| Crystal | Symmetry | experiment | Method | Remark | Result |
|---|---|---|---|---|---|
| Mn3Pd2Au | P4/mmm | - | r²SCAN | - | absolute value of the nuclear quadrupole coupling constant of gold 12.6 MHz; Au NQR frequency ν_NQR (highest line) 6.28 MHz |
| R-3m GeSb2Te4(0001) on Fd-3m La2Zr2O7(110) | - | - | r2SCAN+rVV10 with HSE06 band edges | this method missed its lab check | ΔEc (GeSb₂Te₄ relative to La₂Zr₂O₇) -3.43 eV |
| ZnAl₄As₄Se | R3m | - | HSE06 with spin–orbit coupling | - | ni at 900 K 2.1e+14 cm^-3 |
| BiAsS₃ | Pnma | - | HSE06 with spin–orbit coupling | - | thermopower S (undoped, a direction, 600 K) -379 μV K⁻¹; Sb (undoped, 600 K) -887 μV K⁻¹; undoped thermopower at 600 K with ∇T along c 608 μV K⁻¹ |
| Zn₂OsCl₈ | P-1 | - | r2SCAN+rVV10 | - | theoretical min. direct gap 0.58 eV; theoretical E_gap with SO coupling 0.47 eV |
| EuPd2As2 | I4/mmm | Curie-Weiss temperature -32.8 K (along c, from the magnetic susceptibility, on a single crystal) | r2SCAN+U | - | Weiss temperature -32 K |
| Ba₂Ir₂Al₃ | C2/m | - | r²SCAN | - | absolute value of the nuclear quadrupole coupling constant of iridium 608 MHz; Ir NQR frequency ν_NQR (highest line) 347 MHz |
| Hf2Co2Cu | Immm | - | r²SCAN | - | TN 145 K; width of the magnon spectrum 449 meV; highest magnon speed 21 km s⁻¹ |